Computed values

Crystal & Symmetry & Case & measured & Method & Result \\
\hline
1T-Nb$_{2}$CS$_{2}$ & P$\bar{3}$m1, trigonal & - & volume 15.82 Å³/atom (diffraction) & optB86b-vdW & volume 15.9 Å³/atom \\
Ti3Mo4B8C2 & Immm & - & - & r2SCAN meta-GGA & reflectance at 58.4 nm by TDDFT 33.8 %; reflectance at 30.4 nm by TDDFT 1.64 %; depth of absorption at 58.4 nm by TDDFT 6.5 nm; depth of absorption at 30.4 nm by TDDFT 9.7 nm \\
La$_{4}$Lu & Immm, orthorhombic & - & - & r2SCAN meta-GGA & magnetic moment 0.00 μB/atom \\
LiAl$_{3}$ & P4/mmm, tetragonal & - & - & r2SCAN meta-GGA & formation energy -0.05 eV/atom \\
HfGeTe$_{4}$ & Cmc2$_{1}$, orthorhombic & temperature: 600, bands: hse06, carriers: holes, doping: 19 & - & perturbation theory (r2SCAN) & electronic permittivity, as AMSET was given it 13.3 \\
Ti$_{2}$B$_{2}$N & R$\bar{3}$m, rhombohedral & - & - & r2SCAN meta-GGA & highest vibration at Γ, without the longitudinal shift 937 cm⁻¹; lowest optical vibration 246 cm⁻¹; root-mean-square frequency of the vibrations 510 cm⁻¹ \\
RhPdBe$_{2}$ & Fm$\bar{3}$m, cubic & pair: Pd Rh & - & a learned potential, in random cells that it relaxed and DFT didn't & ordering energy by a learned potential, in cells that it relaxed and DFT didn't 1 meV per atom \\
KCuZrTe$_{3}$ & Cmcm, orthorhombic & - & - & HSE06 hybrid DFT & theoretical band gap 0.23 eV \\
KMgBr$_{3}$ & P6$_{3}$/mmc, hexagonal & - & - & HSE06 hybrid DFT & theoretical least direct gap 5.07 eV \\
Ca$_{2}$AlAsO$_{6}$ & P2$_{1}$/c, monoclinic & - & - & r2SCAN meta-GGA & static dielectric constant 16.5 \\
Zn$_{2}$W$_{3}$O$_{8}$ & P6$_{3}$mc, hexagonal & temperature: 300 & - & Boltzmann equation in PET-MAD, on a structure that the potential relaxed and DFT didn't & mean lattice thermal conductivity at 300 K by the Boltzmann equation in a learned potential 11.48 W/(m K); lattice thermal conductivity in its best direction at 300 K by the Boltzmann equation in a learned potential 14.14 W/(m K); lattice thermal conductivity in its worst direction at 300 K by the Boltzmann equation in a learned potential 6.17 W/(m K); ratio of the best direction's lattice thermal conductivity to the worst's at 300 K by the Boltzmann equation in a learned potential 2.29; mean lattice thermal conductivity with one isotope of each element at 300 K by the Boltzmann equation in a learned potential 11.72 W/(m K); mean width of the phonons, as a share of their frequency, at 300 K by the Boltzmann equation in a learned potential 1.1 % \\
LiLaO(OH)$_{2}$ & P2$_{1}$/m, monoclinic & - & - & HSE06 hybrid DFT & static dielectric constant 7.2 \\